Formula	Symmetry	Case	experiment	Method	Remark	Magnetic moment [μ_B/atom]
(110)-oriented Co3 Pd1 surface	No. 47	8.3-Å-thick slab	-	DFT (PBEsol)	-	1.42
MoCoSi	F-43m	(110) surface, 7.8 Å film	-	DFT (PBEsol)	-	0.00
Fe2Si (diiron silicide)	No. 164	(10-10)-oriented surface, 10.1-Å-thick slab	-	DFT (PBEsol)	-	0.96
Cr1 Mn1 P2 S6	No. 5	-	-	DFT (LDA)	-	0.70
(110)-oriented B2 CoFe surface	-	11.9-Å-thick slab	-	vdW-DF	-	2.28
Mn2PAs	Pmc21	(010) surface, 5.9 Å film	-	DFT (PBEsol)	-	1.04
(100)-oriented B8 Cr1 Mn1 surface	No. 12	5.4-Å-thick slab	-	r²SCAN+rVV10	-	0.28
(100)-oriented B2 Fe1 Ti1 surface	No. 31	9.1-Å-thick slab	-	DFT (PBE)	not the ground state	0.17
Ba2 Co1 Mn1 O6	No. 164	-	-	DFT (PBEsol)	-	0.20
Nb2 S8 Ta1 V1	-	two-dimensional structure	-	DFT (PBEsol)	-	0.11
Be1 Co2 Fe1	No. 225	-	-	rev-vdW-DF2	-	1.08
Al1 Mn2 Sb1	-	thin (100)-oriented layer, ~10 Å thick, indexed on the ordered crystal's axes, outermost Sb replaced by Pb	-	DFT (r2SCAN)	-	1.61
bcc iron	-	-	saturation moment per atom 2.216 μB (extrapolated to 0 K)	AM05	-	2.16
Fe1 Pt1 Sb1	No. 189	-	-	DFT (r2SCAN)	-	0.97
(101)-oriented Bi2 Fe2 Rb1 surface	No. 139	10.5-Å-thick slab	-	DFT (PBEsol)	-	0.95
L12 Fe3Pt	Pm-3m	(111) surface, 6.4 Å film	-	DFT (PBEsol)	-	2.23
Br3 Cl2 F1 V2	-	two-dimensional structure	-	HSE03	-	0.50
(0001)-oriented D019 WCo3 surface	No. 194	6.1-Å-thick slab	-	DFT (PBE)	-	0.41
LiNbO3-type nickel titanate	-	-	NiTiO3 (R-3): saturation moment per atom 0.446 μB (in a saturating field, 1.5 K, pulsed-field magnetisation)	DFT (r2SCAN)	not the ground state	0.40
CrOCl	Pmmn	sheet, 2 layers	-	DFT (r2SCAN)	-	1.00
Br2 Ga1 Ni1 S2	No. 25	two-dimensional structure, 1 layer thick	-	hybrid DFT (HSE06)	doubtful	0.08
orthorhombic chromium vanadate	-	-	-	DFT (PBE)	-	0.50
(110)-oriented Co2 Fe3 Pt1 surface	No. 123	3.9-Å-thick slab	-	DFT (PBE)	-	2.14
(100)-oriented Ge4 Mn1 Ta1 surface	No. 12	16.3-Å-thick slab	-	DFT (LDA)	-	0.18